DFT results

[DFT-r2SCAN] CsCl-type RuAl: volume = 13.3 Å³ per atom [experiment: volume = 13.39 Å³/atom (diffraction)]